AuIn7Te4Se16 [No. 82]
functional: r2SCAN+rVV10
largest local moment: 0.28 μB
saturation magnetic polarisation Js: 0.00 T
energy advantage of parallel spin alignment over the best alternative arrangement: -19 meV per magnetic atom

Ca7AuNb8F48 [P-1]
functional: r²SCAN
remark: the magnetic order is undecided
largest local moment: 0.46 μB
saturation magnetic polarisation Js: 0.07 T
Fermi-level spin polarization magnitude: 100 %
energy advantage of parallel spin alignment over the best alternative arrangement: 1 meV per magnetic atom

titanium gold nitride Ti3AuN [No. 221]
functional: revTPSS
remark: the magnetic order is undecided
largest local moment: 0.12 μB
saturation magnetic polarisation Js: 0.10 T
Fermi-level spin polarization magnitude: 43 %
energy advantage of parallel spin alignment over the best alternative arrangement: 2 meV per magnetic atom

Sr2Ru3O10 [P-1]
functional: r²SCAN
largest local moment: 1.45 μB
saturation magnetic polarisation Js: 0.00 T

Pm2Eu [I4/mmm]
functional: r²SCAN
remark: 4f moments left out
largest local moment: 7.27 μB
saturation magnetic polarisation Js: 0.77 T
Fermi-level spin polarization magnitude: 54 %
energy advantage of parallel spin alignment over the best alternative arrangement: 66 meV per magnetic atom

γ-trititanium pentoxide
functional: r2SCAN+U
remark: the magnetic order is undecided
largest local moment: 0.61 μB
saturation magnetic polarisation Js: 0.27 T
energy advantage of parallel spin alignment over the best alternative arrangement: 1 meV per magnetic atom

IrSb16Si15Te48 [P1]
functional: r2SCAN+rVV10
remark: the magnetic order is undecided
largest local moment: 0.15 μB
saturation magnetic polarisation Js: 0.00 T
energy advantage of parallel spin alignment over the best alternative arrangement: -3 meV per magnetic atom

alpha-Sr2VO4
functional: HSEsol
largest local moment: 0.75 μB
saturation magnetic polarisation Js: 0.00 T
energy advantage of parallel spin alignment over the best alternative arrangement: -62 meV per magnetic atom

europium mercury oxide Eu3HgO [No. 221]
functional: r²SCAN
largest local moment: 6.71 μB
saturation magnetic polarisation Js: 2.10 T
Fermi-level spin polarization magnitude: 59 %
energy advantage of parallel spin alignment over the best alternative arrangement: 28 meV per magnetic atom

FeSi2 [Fm-3m]
functional: r²SCAN
largest local moment: 0.93 μB
saturation magnetic polarisation Js: 0.00 T
Fermi-level spin polarization magnitude: 0.00 %
energy advantage of parallel spin alignment over the best alternative arrangement: -14 meV per magnetic atom

Ce-Cr-Al compound CeCr2Al20 [No. 227]
functional: r²SCAN
largest local moment: 1.78 μB
saturation magnetic polarisation Js: 0.10 T
Fermi-level spin polarization magnitude: 10 %
energy advantage of parallel spin alignment over the best alternative arrangement: 99 meV per magnetic atom

calcium cobalt arsenide CaCo2As2 [No. 139]
functional: r²SCAN
largest local moment: 0.86 μB
saturation magnetic polarisation Js: 0.24 T
Fermi-level spin polarization magnitude: 16 %
energy advantage of parallel spin alignment over the best alternative arrangement: 9 meV per magnetic atom
observed: ordered moment = 0.37 μB (for Co, 10 K, saturation magnetisation)